Computed values

CoNi2Pt [No. 10], with the lattice vectors of CoNi2Cu / optB88-vdW / electronic density of states near the Fermi level (within about 0.2 eV) 1.256 states/eV per atom / average Fermi velocity 2.833 10⁵ m/s / spin polarization around the Fermi energy -59.75 % / largest single-site spin moment (m_max) 1.470 μ_B
Ag2Cu3NiSn2 [No. 160] / PBE / electronic density of states near the Fermi level (within about 0.2 eV) 0.345 states/eV per atom
AlBi2Ga [No. 156] / PBEsol+D3(BJ) (remark: doubtful) / electronic density of states near the Fermi level (within about 0.2 eV) 0.034 states/eV per atom
Co [No. 225] / r2SCAN / electronic density of states near the Fermi level (within about 0.2 eV) 0.654 states/eV per atom / average Fermi velocity 5.520 10⁵ m/s / spin polarization around the Fermi energy -61.83 % / largest single-site spin moment (m_max) 1.980 μ_B [experimental value: Co (cubic close-packed (fcc), nanocrystalline, Fm-3m): ordered moment 1.8 μB (film, 21.6 nm, for Co, 300 K, SQUID magnetometry)]
Ni2O5Sr3 [No. 71], +2.4% (100) biaxial strain, out-of-plane dimension fixed / PBE / electronic density of states near the Fermi level (within about 0.2 eV) 0.534 states/eV per atom / spin polarization around the Fermi energy -63.30 % / largest single-site spin moment (m_max) 0.351 μ_B / energy relative to the unstrained structure 13.26 meV atom⁻¹ / mean in-plane stress (negative in compression) 6.048 GPa
Ti2ZrMoC4 [C2/m] / r2SCAN / electronic density of states near the Fermi level (within about 0.2 eV) 0.327 states/eV per atom
Al6AuCo [No. 187] / PBEsol / electronic density of states near the Fermi level (within about 0.2 eV) 0.567 states/eV per atom
β-AlLi / PBEsol / electronic density of states near the Fermi level (within about 0.2 eV) 0.178 states/eV per atom / average Fermi velocity 5.497 10⁵ m/s
B2CoFe2Ni [No. 42] / WC / electronic density of states near the Fermi level (within about 0.2 eV) 1.047 states/eV per atom / spin polarization around the Fermi energy -26.25 % / largest single-site spin moment (m_max) 1.436 μ_B
CN4TaW4 [No. 187], (0001)-plane biaxial strain: +1% / r2SCAN (remark: doubtful: the k-mesh, or the interpolation on it, may be too coarse) / electronic density of states near the Fermi level (within about 0.2 eV) 0.380 states/eV per atom
CdGeIn2O6 [No. 187], P = 15 GPa / PBE / electronic density of states near the Fermi level (within about 0.2 eV) 0.085 states/eV per atom
C2N3Zr5 [No. 166], (0001)-plane biaxial strain: -0.75% / PBEsol / electronic density of states near the Fermi level (within about 0.2 eV) 0.255 states/eV per atom
C6GeSi3 [No. 8], (010)-plane biaxial strain: +1.2% / PBE / electronic density of states near the Fermi level (within about 0.2 eV) 0.167 states/eV per atom / energy relative to the unstrained structure 2.013 meV atom⁻¹ / mean in-plane stress (negative in compression) 4.267 GPa
Ge2Ni2Sr [No. 139] / r2SCAN / electronic density of states near the Fermi level (within about 0.2 eV) 0.596 states/eV per atom
Hf3Zr2N5 [R-3m] / SCAN / electronic density of states near the Fermi level (within about 0.2 eV) 0.316 states/eV per atom
PtPdNi2Ge4 [Pm], +2% biaxial strain in the (001) plane / PBEsol / electronic density of states near the Fermi level (within about 0.2 eV) 0.276 states/eV per atom / energy relative to the unstrained structure 7.455 meV atom⁻¹ / mean in-plane stress (negative in compression) 4.095 GPa